Computed values

GaInS$_3$ (space group Cmc2$_1$) by PBE => theoretical E$_g$^dir 1.86 eV [experimental value: GaInS3 (P61): band gap = 2.73 eV (imaging spectroscopic ellipsometry)]
AsB$_4$LiS$_3$ (space group Pm), no spin by r2SCAN => theoretical E$_g$^dir 1.06 eV
AlNaTe$_2$ (space group P$\bar{4}$m2) by HSE06 => theoretical E$_g$^dir 2.04 eV
Ba$_3$O$_8$Ti$_2$ (space group P1) by HSE06 => theoretical E$_g$^dir 3.58 eV
LiBaAs (space group P-6m2) by HSE06 => theoretical E$_g$^dir 1.22 eV
CrGa$_2$S$_4$ (space group C2/m) by HSE06 => theoretical E$_g$^dir 0.90 eV
FGaO (space group P4$_1$2$_1$2) by HSE06 => theoretical E$_g$^dir 5.07 eV
TiNF (space group Imma) by HSE06 => theoretical E$_g$^dir 2.35 eV, calculated density 3.56 g/cm^3
caesium molybdate (Cs$_2$MoO$_4$) (space group C2/m) by HSE06 => theoretical E$_g$^dir 6.26 eV, calculated density 4.24 g/cm^3 [experimental value: Cs2MoO4 (orthorhombic, Pnma): density = 4.38 g/cm³ (298 K)]
At$_6$Fr$_2$Te (space group P$\bar{3}$m1) by HSE06 => theoretical E$_g$^dir 1.34 eV
CrS$_2$Tl (space group R3m) by r2SCAN => theoretical E$_g$^dir 1.27 eV
O$_4$RbScTi (space group I$\bar{4}$) by HSE06 => theoretical E$_g$^dir 5.80 eV
BiCaF$_7$ (space group Cmcm) by HSE06 => theoretical E$_g$^dir 4.36 eV
Ca$_4$Gd$_3$I$_{17}$ (space group Cm) by r2SCAN => theoretical E$_g$^dir 1.84 eV
Ba2SrWO6 (space group P21/c) by HSE06 => theoretical E$_g$^dir 4.47 eV
Rb2Ac3AsS4 (space group P63/mmc) by HSE06 => theoretical E$_g$^dir 2.08 eV